Benchmark for (NH4)2Zn2P6O18·8H2O (P-1)

Volume: calculated: r2SCAN+rVV10 9.28 Å³/atom | experiment: 9.66 Å³/atom (diffraction)